{"compound": "Tl₂Ga₂Se₃Te", "space_group": "#156", "method": "LDA", "remark": "doubtful: it includes the strain energy of another functional's geometry", "formation energy [eV/atom]": -0.26}
{"compound": "MgGeN₂", "space_group": "#156", "method": "LDA", "remark": "doubtful; without LO-TO splitting", "ω_max(Γ) [cm^-1]": 835}
{"compound": "Zr2TiN", "space_group": "P63/mmc", "method": "MACE-MPA-0 (machine-learned potential)", "formation energy [eV/atom]": -0.81}
{"compound": "rutile FeF₂", "space_group": "#136", "method": "HSE06", "calculated E_gap [eV]": 3.76}
{"compound": "Li2MnCl4", "space_group": "Fmmm", "system": "-1.5% biaxial strain in the (001) plane", "method": "PBE", "atomic volume [Å3/atom]": 19.5}
{"compound": "MgAgSb", "space_group": "F-43m", "system": "-1.2% biaxial strain in the (001) plane", "method": "PBEsol", "density of states within about 0.2 eV of the Fermi energy [states/eV per atom]": 0.161, "mean carrier speed at the Fermi energy [10⁵ m/s]": 7.102, "E(ε) − E(0) [meV/atom]": 1.329, "mean biaxial stress (tension positive) [GPa]": -0.746}
{"compound": "CdH2O2", "space_group": "P-3m1", "system": "+4.5% uniaxial strain along [11-20], other dimensions held", "experiment": "CdH2O2 (P-3m1): band gap 4.45 eV (nanostructure, 40 nm, optical absorption)", "method": "r2SCAN+rVV10", "calculated E_gap [eV]": 2.04}
{"compound": "Zn₂SnGeO₆", "space_group": "#146", "method": "PBE+U", "conduction-band effective mass [m₀]": 0.20}